Formula	Space group	System	lab value	Theory	Remark	Result
tetragonal Ba5Au2O8	I4/mmm, #139	-	-	HSE06 hybrid DFT	-	theoretical direct band gap 2.85 eV; theoretical electronic band gap Eg with SOC included 2.85 eV
tetragonal SrRu2As2	I4/mmm, #139	-	-	DFT (PBEsol)	-	density ρ 7.67 g/cm3; formation energy ΔEcp relative to the most competing phases -107 meV per atom; electronic DOS g(EF) 0.33 per eV per atom
(02-21)-oriented rhombohedral Ta2V3Mn surface	R-3m, #166	no spin	-	DFT (PBEsol)	-	workfunction 4.4 eV
Bi2WO6	Aea2	neutral O vacancy	-	r2SCAN meta-GGA	-	net moment change per monovacancy (ΔM_vac) 0.00 Bohr magnetons
orthorhombic Gd2Cu2Tl	Cmmm, #65	-	-	r2SCAN meta-GGA	-	bulk elastic modulus 70 GPa
cubic Laves phase YIr2	-	-	-	r2SCAN meta-GGA	-	bulk elastic modulus 214 GPa
monoclinic LiNi3O4	C2/m, #12	-	-	r2SCAN+U+rVV10	-	maximum local magnetic moment 1.66 Bohr magnetons; μ0M 0.17 T; energy change from FM to the most stable non-FM ordering -46 meV per magnetic atom
B2 CaCd	-	-	-	RPA on RPBE's orbitals, for r2SCAN's lowest face	-	E_surf (RPA) 0.74 J/m2
monoclinic Dy2O3	C2/m, #12	-	Dy2O3 (Ia-3): bulk modulus = 150.6 GPa (polycrystal, sonic resonance)	the RPA on the bulk modulus (on r2SCAN's orbitals)	-	B_RPA 154 GPa
V4GaC2	Cmcm	compare: mixture	-	DFT-LDA	-	volume in the local-density approximation 10.72 Å³/atom; LDA formation energy -0.524 eV/atom; largest magnetic moment on any atom from DFT-LDA 0.00 Bohr magnetons
NaSmGeO4	Pnma	neutral O vacancy	-	r2SCAN meta-GGA	4f moments left out	net moment change per monovacancy (ΔM_vac) 0.00 Bohr magnetons
tetragonal LuMn2Ga2C	P4/mmm, #123	-	-	r2SCAN meta-GGA	-	total magnetic moment per atom 0.0 μB per atom
orthorhombic Ca2BiVO6	Cmc2_1, #36	-	-	the study of doping limits (r2SCAN, against HSE06's band edges)	-	E_CBM − E_pin for n-type doping 0.94 eV; p-type doping limit relative to the valence band maximum 0.63 eV
Sn5Se7	C2/m	-	-	r2SCAN meta-GGA	-	theoretical bandgap 0.0 eV
(110)-oriented orthorhombic Rb16CuHg7F32 surface	Pmmm, #47	-	-	r2SCAN meta-GGA	-	surface energy per unit area 0.2 J/m2
Sn(SeO4)2	P-3	-	-	HSE06 hybrid DFT	-	theoretical bandgap 4.0 eV
Ag2CdSiSe2S2	Pc	(010) surface	-	r2SCAN meta-GGA	-	ionization energy 5.8 eV
monoclinic ZrSbSe	C2/m, #12	-	-	r2SCAN+rVV10	-	density ρ 7.05 g/cm3; formation energy ΔEcp relative to the most competing phases 31 meV per atom; cohesive energy 4.91 eV/atom; electronic DOS g(EF) 0.04 per eV per atom
tetragonal Sr2Ca2In2N	I4_1/amd, #141	-	-	r2SCAN meta-GGA	-	volume per atom 28 Å³/atom
LiTa3O8	P2	ion: Cu, by: interstitial, directions: 1	-	r2SCAN (on a learned potential's structures, which DFT didn't relax again where its forces were small, with any size correction from that potential's own relaxations)	-	interstitial Cu migration barrier along the lowest-energy path 0.593 eV
tetragonal YAgTe2	P-42_1m, #113	-	-	the study of doping limits (r2SCAN+rVV10, against HSE06's band edges)	-	E_CBM − E_pin for n-type doping 0.572 eV; p-type doping limit relative to the valence band maximum -0.11 eV
Ti6Ga2O	Fm-3m	-	-	r2SCAN meta-GGA	-	bulk elastic modulus 146 GPa
ZnCoSi2O6	C2/c	-	-	r2SCAN+U	-	volume per atom 11 Å³/atom
triclinic Rh7VSe36Cl24	P1, #1	-	-	r2SCAN+rVV10	-	formation energy from the elements -0.5 eV/atom